Calculated properties

GaInNAs (R3m), -1% isotropic strain within the (11$\bar{2}$0) plane / LDA / volume 18.0 Å³ per atom
MgPb2ZnTe4 (Pm), at 3 GPa / PBEsol / volume 27.2 Å³ per atom
PdCoSi$_4$ (R$\bar{3}$m) / AM05 / volume 14.0 Å³ per atom
PdNaCsI$_2$Br$_4$ (I$\bar{4}$m2) / r2SCAN / volume 34.8 Å³ per atom
AlAuCs$_2$I$_6$ (P4/mmm) / PET-OMat-S (machine-learned potential) / volume 41.2 Å³ per atom
LiCu2F5 (Cmcm) / MACE-MPA-0 (machine-learned potential) / volume 12.8 Å³ per atom
Sn$_2$TlCsCl$_6$ (P4/mmm) / PET-OMat-S (machine-learned potential) / volume 35.3 Å³ per atom
WMoO6 (P4mm), +2% biaxial strain in the (001) plane / LDA / volume 14.0 Å³ per atom
Ni$_5$Si$_3$ (Cmmm) / MACE-MPA-0 (machine-learned potential) / volume 11.0 Å³ per atom
CaHg2Sb2 (I4/mmm) / LDA (remark: doubtful: it relaxed to a cell whose proportions differ from the given one's by over 8%) / volume 26.5 Å³ per atom
Bi$_2$S$_3$ (bismuth sulphide) (R$\bar{3}$m) / PBEsol+D3(BJ) / volume 24.0 Å³ per atom; vs observed: Bi2S3 (Pnma): volume 25.36 Å³/atom (diffraction)
Zn$_2$NiBa$_2$F$_{10}$ (C2/m) / PBE+U / volume 14.2 Å³ per atom
B2 titanium monoaluminide / AM05 / volume 15.7 Å³ per atom
Mn4Ta2O9 (P-3c1) / PBE+U / volume 12.1 Å³ per atom
SnGeSb$_2$Te$_5$ (Cm), +2% uniaxial deformation along [001] / LDA / volume 31.3 Å³ per atom
GeSi$_3$O$_8$ (C2), +1.2% uniaxial deformation along [010] / AM05 / volume 13.7 Å³ per atom